## MgGeAs2 (space group I-42d)
HSE06 hybrid DFT results
conduction-band effective mass: 0.10 m_e

## AlZn3Ba4 (space group Pmm2)
r2SCAN meta-GGA results
formation enthalpy: -0.20 eV per atom

## InVSbF6 (space group P3), 120° spin-spiral state
DFT-LDA results
remark: doubtful: it relaxed to a cell whose proportions differ from the given one's by over 8%
largest atomic spin magnetic moment: 2.458 μB
E − E(FM start): -3.797 meV per V atom

## GeI3 (space group R-3), keeping the GeBr3 lattice
r²SCAN+D3(BJ) results
computed band gap: 1.69 eV

## fergusonite NbLuO4, keeping the DyNbO4 lattice
DFT (PBEsol) results
bulk modulus B: 137 GPa

## BiAlCa2O6 (space group I4/m)
WC results
remark: doubtful: it includes the strain energy of another functional's geometry
formation enthalpy: -2.32 eV per atom

## C20H10N4S2 (space group P-1), at a pressure of 3 GPa
rVV10 results
remark: without LO-TO splitting
top zone-centre optical mode: 3175 cm⁻¹

## WSc2 (space group I4/mmm), keeping the U2W lattice
r²SCAN+SOC results
DOS near E_F (about ±0.2 eV): 1.228 states/eV per atom
mean Fermi speed: 2.375 10⁵ m/s

## Ag2ZnC2O6 (space group P-3)
DD-r²SCANH results
computed band gap: 4.66 eV

## AuS2Cl (space group C2221), -0.5% uniaxial strain parallel to [100]
HSE06+D3 results
lowest photon energy hν with α ≥ 10 μm⁻¹: 1.992 eV
power reflection coefficient at 589 nm: 36.86 %
589 nm refractive index: 3.895
Im(ñ) at 589 nm: 0.845
193 nm refractive index: 2.091
Im(ñ) at 193 nm: 0.853

## Bi6O8S (space group R-3)
r2SCAN meta-GGA results
computed band gap: 2.25 eV

## BeZn5S5Se (space group P3m1)
PET-OMAD-S (machine-learned potential) results
lowest q = 0 optical phonon frequency ν_opt (minus sign if imaginary): 39.74 cm⁻¹

## Sb2Se2Te (space group R-3m), -1% uniaxial strain along [11-20]
MACE-MPA-0+D3(BJ) (machine-learned potential) results
E(ε) − E(0): 0.336 meV/atom
axial stress under uniaxial loading (tensile positive): -0.388 GPa

## TiW2CrN4 (space group P3m1), -3.6% biaxial strain in the (0001) plane
r2SCAN meta-GGA results
unit cell dimension a: 2.736 Å
c-axis lattice parameter: 22.43 Å
D_calc: 11.96 g/cm^3
mean nearest-neighbour distance: 2.092 Å
distance from chromium to the closest atom in its first coordination shell: 1.992 Å
d_max from Cr to its first coordination shell: 2.082 Å

## InYb3C (space group Pm-3m), -1.5% uniaxial strain parallel to [111]
CHGNet 0.3.0 (machine-learned potential) results
E(ε) − E(0): 0.750 meV/atom
axial stress under uniaxial loading (tensile positive): -0.604 GPa

## Bi2ZnHf6 (space group P-62m)
DFT (PBEsol) results
DOS near E_F (about ±0.2 eV): 0.423 states/eV per atom

## BiRuCa2O6 (space group C2/m)
r2SCAN meta-GGA results
formation enthalpy: -2.04 eV per atom

## SnNbS2Se2 (space group P-3m1), -0.5% isotropic strain within the (0001) plane
r²SCAN+D3(BJ) results
unit cell dimension a: 3.564 Å
c-axis lattice parameter: 12.13 Å
D_calc: 5.400 g/cm^3
mean nearest-neighbour distance: 2.578 Å
distance from selenium to the closest atom in its first coordination shell: 2.612 Å
d_max from Se to its first coordination shell: 2.612 Å

## Pb3La4 (space group R-3)
optB88-vdW results
formation enthalpy: -0.59 eV per atom
experiment: Pb3La4 (I-43d): formation enthalpy = -489.1 kJ/mol (300 K, direct isoperibol calorimetry)

## Cs6TeSO8F2 (space group F-43m), -3% isotropic strain within the (111) plane
HSE06 hybrid DFT results
conduction-band effective mass: 0.75 m_e

## PbSi4 (space group Imm2)
PET-OMAD-S (machine-learned potential) results
remark: without LO-TO splitting
top zone-centre optical mode: 473 cm⁻¹

## FeZnRbCsH6 (space group P3m1)
r2SCAN meta-GGA results
bulk modulus B: 29 GPa

## ScPTe (space group P4/nmm), keeping the ScAsTe lattice
SCAN+rVV10 results
DOS near E_F (about ±0.2 eV): 0.375 states/eV per atom

## RhRu5 (space group C2/m), +1.2% isotropic strain within the (001) plane
HSE06 hybrid DFT results
DOS near E_F (about ±0.4 eV): 0.721 states/eV per atom

## GaIr3Mg2 (space group R-3m)
MS-PBEl results
formation enthalpy: -0.31 eV per atom

## Hg4ZnMgSe6 (space group Cm)
DFT (PBEsol) results
formation enthalpy: -0.43 eV per atom

## Cu3RhTiHf (space group P4mm)
r2SCAN meta-GGA results
magnetic moment per atom: 0.09 μB/atom

## Pt7Fe2 (space group Fmmm)
PBEsol+DMFT results
maximum dynamically screened moment of a d shell in the paramagnetic state: 2.817 μB
maximum instantaneous local moment of a d shell: 2.984 μB

## In2TeSe (space group P-3m1)
HSE06+D3(BJ) results
remark: doubtful: it includes the strain energy of another functional's geometry
formation enthalpy: -0.46 eV per atom

## TiCdK2O4 (space group I-4), shear strain of +3.38% between the [001] and [110] directions
HSE06 hybrid DFT results
remark: doubtful: it relaxed to a cell whose proportions differ from the given one's by over 8%
computed min. direct gap: 4.819 eV
hole eff. mass (directional harmonic avg.): 4.554 m_e
E(ε) − E(0): 1.700 meV/atom
τ_shear: 0.908 GPa

## BaZrHf2O7 (space group C2)
DFT (PBEsol) results
polycrystalline transverse sound velocity: 2.903 km s⁻¹
θ_D^el: 410.0 K

## BiAg6Au2 (space group Immm), at a pressure of 6 GPa
DFT (PBEsol) results
atomic volume: 17.2 Å3/atom